Calculated properties

r²SCAN gives orthorhombic perovskite MgTiO₃ (#62) a band-gap shift per unit pressure of 8.7 meV/GPa, a calculated band-gap deformation potential dE_g/d ln V of -1.73 eV, a calculated change in the smallest direct energy gap per unit volumetric strain of -1.73 eV and a bulk modulus B of 200 GPa. In the lab, MgTiO3 (R-3) shows a bulk modulus of 161 GPa (single crystal, high-pressure single-crystal X-ray diffraction).